| compound | space group | system | method | remark | calculated bandgap energy [eV] | measured |
|---|---|---|---|---|---|---|
| CaCd2Sb2 | P-3m1 | - | SCAN | - | 0.26 | - |
| cubic BaZrO3 | - | biaxially strained by +3% in the (001) plane | GGA-PBE | - | 2.88 | unstrained BaZrO3 (cubic perovskite, Pm-3m): band gap = 5.3 eV |
| SnGeSi2O8 | Pm | -2.25% biaxial strain in the (100) plane, other dimensions held | GGA-PBEsol | - | 2.85 | - |
| La3NbO7 | Cmcm | -1.2% [100] uniaxial strain | DFT-LDA | - | 2.83 | unstrained La3NbO7 (phase not stated): band gap = 3.9 eV (powder) |
| Li2ZrMoO6 | R3 | - | HSE06@PBE | - | 4.46 | - |
| Cd2ZnS2Se | P3m1 | - | GGA-PBEsol | - | 0.48 | - |
| In2O3 | P-3m1 | - | GGA-PBE | - | 0.56 | In2O3 (cubic bixbyite, Ia-3): band gap = 2.9 eV |
| HfSiC2 | P63mc | P3m1 atomic arrangement with 50% mixed pairs | HSE06@PBE | - | 1.85 | - |
| NaTcO4 | I41/a | under 3 GPa | mBJ | - | 3.42 | - |
| Co4Pt2TiNiAl8 | Imm2 | biaxially strained by +2% in the (001) plane | GGA-PBE | - | 0.00 | - |
| Lu2TaNbO8 | Immm | +2.4% [001] uniaxial strain | HSE06@PBE | - | 4.43 | - |
| AlNbC2 | P3m1 | lattice parameters set to AlVC2 values | GGA-PBEsol | - | 0.00 | - |
| Sn2STe | Cm | -3% [100] uniaxial strain | revPBE | - | 0.00 | - |
| VPd2Pb | Fm-3m | - | GGA-PBE | not the ground state | 0.00 | - |
| PbBi2Te4 | - | sheet | HSE | - | 1.44 | - |
| Cr3ZnN | Pm-3m | - | DFT-LDA | - | 0.00 | - |